crystal; space group; system; measured; functional; remark; result
wurtzite ZnTe; P63mc, no. 186; -; ZnTe (P63mc): band gap = 2.3 eV (nanostructure, micro-photoluminescence of single nanowires at room temperature); HSE06@PBE; -; "theoretical largest spacing between adjacent energy levels near the Fermi level 2.028 eV; theoretical HOMO-LUMO energy gap ΔE_HL 2.028 eV"
tetragonal InGaAl2N4; P-42m, no. 111; neutral In vacancy (V_In), 64-atom host supercell; -; HSE06 hybrid DFT; doubtful; theoretical largest spacing between adjacent energy levels near the Fermi level 1.116 eV
orthorhombic InGa2AlSb4; Pmm2, no. 25; neutral Al-on-In antisite defect (Al_In), -2.25% biaxial strain in the (100) plane ({100} in the parent tetragonal cell), 32-atom supercell; -; HSE06@PBE; -; "theoretical largest spacing between adjacent energy levels near the Fermi level 0.803 eV; theoretical HOMO-LUMO energy gap ΔE_HL 0.803 eV"
SnGeS3Se; P1; -; -; r²SCANh; -; "theoretical largest spacing between adjacent energy levels near the Fermi level 2.943 eV; theoretical HOMO-LUMO energy gap ΔE_HL 2.943 eV"
tetragonal ScGe2NbO8; I-4, no. 82; neutral O vacancy (V_O) (site 2 of 2), 24-atom host supercell; -; r²SCANh; -; "theoretical largest spacing between adjacent energy levels near the Fermi level 2.853 eV; theoretical HOMO-LUMO energy gap ΔE_HL 2.853 eV"
SnSi2N4; P21/m; Sb substituting for Si (site 2 of 2), 1 in 8; -; DFT (PBEsol); -; "theoretical largest spacing between adjacent energy levels near the Fermi level 1.260 eV; theoretical HOMO-LUMO energy gap ΔE_HL 0.000 eV"
Cd5Se2Te3; Cm; neutral Cd-on-Te antisite (site 3 of 3), 30-atom cell; undoped CdSe0.4Te0.6 (alloy): band gap = 1.32 eV (minimum of gap versus composition); HSE06@PBE; doubtful; theoretical largest spacing between adjacent energy levels near the Fermi level 0.734 eV
tetragonal SnGeO2; P4/nmm, no. 129; substitutional N on the O site (N_O) (next to 4 Ge), 1/16 substitution; -; DFT-LDA; -; "theoretical largest spacing between adjacent energy levels near the Fermi level 0.807 eV; theoretical HOMO-LUMO energy gap ΔE_HL 0.000 eV"
cubic SrTiO3; Pm-3m; -; band gap = 3.3 eV (perovskite); revPBE; -; "theoretical largest spacing between adjacent energy levels near the Fermi level 1.834 eV; theoretical HOMO-LUMO energy gap ΔE_HL 1.834 eV"
trigonal W2Se3Te; P-3m1, no. 164; neutral Te vacancy (V_Te), 36-atom host supercell; -; DFT (PBE); -; "theoretical largest spacing between adjacent energy levels near the Fermi level 0.313 eV; theoretical HOMO-LUMO energy gap ΔE_HL 0.313 eV"
monoclinic Ge3SiO8; C2, no. 5; neutral O self-interstitial (O_i), 24-atom host supercell; -; HSE06@PBE; -; "theoretical largest spacing between adjacent energy levels near the Fermi level 4.983 eV; theoretical HOMO-LUMO energy gap ΔE_HL 4.983 eV"
KTaO3; Pm-3m; -; band gap = 3.55 eV (295 K, spectroscopic ellipsometry); DFT (PBE); -; "theoretical largest spacing between adjacent energy levels near the Fermi level 2.079 eV; theoretical HOMO-LUMO energy gap ΔE_HL 2.079 eV"
triclinic In3GaAl2N6; P1, no. 1; -; -; r2SCAN meta-GGA; -; "theoretical largest spacing between adjacent energy levels near the Fermi level 1.314 eV; theoretical HOMO-LUMO energy gap ΔE_HL 1.314 eV"
tetragonal Ge5SiN8; I-4, no. 82; -; -; HSE06 hybrid DFT; -; "theoretical largest spacing between adjacent energy levels near the Fermi level 3.829 eV; theoretical HOMO-LUMO energy gap ΔE_HL 3.829 eV"
Mg2Zn2S3Se; P3m1; -; -; DFT (PBE); -; "theoretical largest spacing between adjacent energy levels near the Fermi level 2.244 eV; theoretical HOMO-LUMO energy gap ΔE_HL 2.244 eV"
orthorhombic CaAgPO4; Cmcm, no. 63; substitutional Hg on the Ag site (Hg_Ag), 1/4 substitution; -; DFT (PBEsol); -; "theoretical largest spacing between adjacent energy levels near the Fermi level 1.412 eV; theoretical HOMO-LUMO energy gap ΔE_HL 0.000 eV"
rhombohedral CaCN2; R-3m, no. 166; -; -; r²SCANh; -; "theoretical largest spacing between adjacent energy levels near the Fermi level 4.619 eV; theoretical HOMO-LUMO energy gap ΔE_HL 4.619 eV"
orthorhombic In2AlP2Sb; Imm2, no. 44; neutral P vacancy (V_P) (next to 2 Al and 2 In), 30-atom host supercell; -; r2SCAN meta-GGA; -; "theoretical largest spacing between adjacent energy levels near the Fermi level 0.310 eV; theoretical HOMO-LUMO energy gap ΔE_HL 0.000 eV"
rhombohedral In2Al3P4As; R3m, no. 160; substitutional Ge on the In site (Ge_In) (next to 4 P), 1/8 substitution; -; r2SCAN meta-GGA; doubtful: the moment doesn't fit the electron count, so bands are partly filled on this k-mesh; "theoretical largest spacing between adjacent energy levels near the Fermi level 1.029 eV; theoretical HOMO-LUMO energy gap ΔE_HL 0.000 eV"
trigonal Ga2AlPAs2; P3m1, no. 156; substitutional Se on the As site (Se_As) (next to 4 Ga), 1/8 substitution; -; DFT (PBE); -; "theoretical largest spacing between adjacent energy levels near the Fermi level 0.731 eV; theoretical HOMO-LUMO energy gap ΔE_HL 0.000 eV"
tetragonal Hf2GeSiO8; I-4, no. 82; neutral O self-interstitial (O_i), 24-atom host supercell; -; HSE06@PBE; -; "theoretical largest spacing between adjacent energy levels near the Fermi level 6.316 eV; theoretical HOMO-LUMO energy gap ΔE_HL 6.316 eV"
β-Si3N4; -; substitutional S on the N site (S_N) (site 1 of 2), 1/16 substitution; undoped Si3N4 (amorphous): band gap = 5.0 eV (stoichiometric); DFT (PBEsol); -; "theoretical largest spacing between adjacent energy levels near the Fermi level 3.130 eV; theoretical HOMO-LUMO energy gap ΔE_HL 0.000 eV"
HfO2; P42/nmc; -; HfO2 (phase not stated): band gap = 5.68 eV; HSE06@PBE; -; "theoretical largest spacing between adjacent energy levels near the Fermi level 6.460 eV; theoretical HOMO-LUMO energy gap ΔE_HL 6.460 eV"
w-BN; P63mc, no. 186; neutral H interstitial defect (H_i), 36-atom host supercell; undoped BN (h-BN, P63/mmc): band gap = 5.9 eV (approximate); r2SCAN meta-GGA; -; "theoretical largest spacing between adjacent energy levels near the Fermi level 2.969 eV; theoretical HOMO-LUMO energy gap ΔE_HL 1.883 eV"